DFT results

At the PET-OMat-S+D3(BJ) (machine-learned potential) level, monoclinic ScOF (P21/c) (+1% biaxial strain in the (001) plane) shows a volume of 11.7 Å³ per atom. Measurements on unstrained ScOF (P21/c) find a volume of 11.46 Å³/atom (diffraction).

At the GGA-PBEsol level, Hf₃Zr₂CrN₆ (#10) (+2% uniaxial strain along [100], other dimensions held) shows a density of states within about 0.4 eV of the Fermi level of 0.348 states/eV per atom, a spin polarisation near the Fermi level of -5.43 %, a largest spin moment on one atom of 2.086 μB, an energy relative to the unstrained cell of -22.58 meV/atom and a uniaxial stress, positive in tension of 7.624 GPa.

At the r²SCAN level, Cd3Zn5S4Se4 (P3m1) shows a volume of 23.2 Å³ per atom.

According to DFT-LDA, MgCdS2 (P-4m2) has a calculated band gap of 1.87 eV.